Simulation summary

| compound | space group | system | theory | cell volume per atom [A^3/atom] | experimental value |
|---|---|---|---|---|---|
| AlHfIr₂ | Fm3̄m | - | OFR2 | 15.5 | - |
| C₆GePb₆Sn | R3m | - | optB88-vdW | 21.6 | - |
| CGeSi₄ | Imm2 | +2.4% axial strain in the [010] direction | PET-OMat-S (machine-learned potential) | 17.4 | - |
| CuInTe2 | Pmn21 | -3% biaxial strain in the (001) plane | HISS | 29.5 | unstrained CuInTe2 (I-42d): volume = 29.33 Å³/atom (diffraction) |
| Pd3Sn | Fm-3m | - | SCAN | 15.9 | Pd3Sn (Pm-3m): volume = 15.71 Å³/atom (diffraction) |
| C₃H₅NS₂ | P1̄ | at a pressure of 4.5 GPa | rVV10 | 9.2 | C3H5NS2 (P-1) at ambient pressure: volume = 11.34 Å³/atom (120 K, diffraction) |
| AgO₂Y | P6₃/mmc | - | r2SCAN-L | 16.5 | - |
| C₂H₇ClN₄O₅ | P2₁/c | at a pressure of 2 GPa | HSE06+D3(BJ) | 8.7 | - |
| CdI2-type NiO₂ | - | +0.8% axial strain in the [11̄00] direction | r2SCAN+D3(BJ) | 9.8 | - |
| La3Hg2Sn4 | C2/m | - | HSE06 | 29.3 | - |
| IrGe | Pnma | - | HSE12 | 15.3 | volume = 15.37 Å³/atom (diffraction) |
| 1T-HfTe₂ | - | - | LDA | 27.4 | - |